Calculations on perovskite YCrO₃ (no spin) with DFT-PBE yield a length of lattice vector a of 5.607 Å, a unit cell dimension b of 7.442 Å, a lattice constant c of 5.165 Å, a density ρ of 5.821 g/cm^3 and an average nearest-neighbor distance ⟨dNN⟩ of 2.021 Å. Measurements on YCrO3 (Pnma) find a density of 5780 kg/m³. Measurements on YCrO3 (orthorhombic perovskite, Pnma) find a = 5.52, b = 7.53, c = 5.239 Å (300 K, Pnma setting, neutron powder diffraction, on the paper's own axes).
With MS2, we obtain for monoclinic TiTaGeSi₃ (C2) (at 6 GPa) an electronic DOS in a window of about ±0.2 eV centered on the Fermi energy of 0.237 states/eV per atom.
With PBE0, we obtain for ScInN2 (R-3m) (at 8 GPa) a computed band gap of 3.88 eV.
With DFT-PBEsol, we obtain for cubic TaZn₃ (Pm3̄m) a volume per atom of 14.5 Å³ per atom.
With PET-OMat-S (machine-learned potential), we obtain for trigonal Mg₄As₂S (P3m1) (P3m1 order with 25% unlike pairs) an enthalpy of formation of -0.56 eV per atom.
Calculations on tetragonal Tl₂Te₅ (I4/m) with DFT-PBEsol yield a computed band gap of 0.00 eV.
Calculations on rhombohedral ordered Si₀.₆Ge₀.₄ (R3̄m) with r²SCAN+rVV10 (remark: doubtful: it includes the strain energy of another functional's geometry) yield an enthalpy of formation of 0.74 eV per atom.
With MACE-MPA-0 (machine-learned potential), we obtain for MoRe3 (P-6m2) an enthalpy of formation of 0.12 eV per atom.
Calculations on hexagonal LaRu₃As₂ (P6/mmm) (+1.6% biaxial strain in the (0001) plane, other dimensions held) with DFT-PBEsol yield an average nearest-neighbor distance ⟨dNN⟩ of 2.625 Å, a d_min(La–first shell) of 3.317 Å and a largest La–ligand distance in the first coordination shell of 3.705 Å.
Calculations on a freestanding sheet of HfZr₂S₆ (+0.75% uniaxial strain in its plane, at right angles to a shortest lattice vector) with HSE06@PBE yield a valence band maximum below the vacuum level of 6.91 eV.
Calculations on tetragonal Zr₄CN₂ (I4/mmm) (+1% uniaxial strain along [110]) with DFT-PBEsol yield an average Poisson strain of -0.316 %.
With DFT (LDA), we obtain for trigonal HfMoN₂ (P3̄m1) an average vF of 3.952 10⁵ m/s, a Voigt–Reuss–Hill shear modulus of 214.1 GPa, a VRH-averaged elastic modulus E of 528.0 GPa, an elastic tensor component C11 of 524.3 GPa, an elastic tensor component C12 of 194.1 GPa and an elastic tensor component C13 of 198.6 GPa.